Calculated properties

r2SCAN+SOC gives Au2RbCs3P2 [Pm] (under biaxial strain of +3% in the (001) plane, other dimensions fixed) a strain energy of 7.002 meV atom⁻¹ and an average in-plane stress (tensile positive) of 1.002 GPa.
In experiments on unstrained V2MgO6 (C2/m), the volume is 11.28 Å³/atom (diffraction). PET-MAD-S 1.6+D3(BJ) (machine-learned potential) gives V2MgO6 [C2/m] (ε_biax = -1.6% in the (001) plane) a volume per atom of 12.4 Å^3/atom.
PET-MAD-S 1.6 (machine-learned potential) gives TiAu2BaTe4 [I222] (remark: doubtful: it relaxed to a cell whose proportions differ from the given one's by over 8%) a formation energy of -0.80 eV/atom.
DFT (r2SCAN) predicts that Pt6SiGe3 [C2/m] ([100] axis strained uniaxially by +0.8%) (remark: without LO-TO splitting) has an ω_max(Γ) of 274 1/cm.
B3PW91 gives ZrLiCsF6 [P312] a volume per atom of 19.5 Å^3/atom.
DFT (r2SCAN) predicts that TaNbCrRu [P4mm] has a lattice constant a of 3.112 angstrom, a cell parameter along the c axis of 6.263 angstrom, a mass per unit volume of 11.69 g/cm3 and an average nearest-neighbor distance ⟨dNN⟩ of 2.681 angstrom.
DFT-PBEsol gives Cu3KS2 [P-3m1] an elastic stiffness constant C13 of 13.01 GPa, an elastic stiffness constant C33 of 18.22 GPa, an elastic stiffness constant C44 of 13.97 GPa, a Poisson's ratio from the Hill-averaged bulk and shear moduli of 0.253, a polycrystalline longitudinal sound velocity of 3.117 km/s and a transverse sound velocity vt of the polycrystalline aggregate of 1.794 km/s.
DFT-PBEsol predicts that LaLuO3 [P3m1] (at 12 GPa) has a volumetric strain of -7.483 %.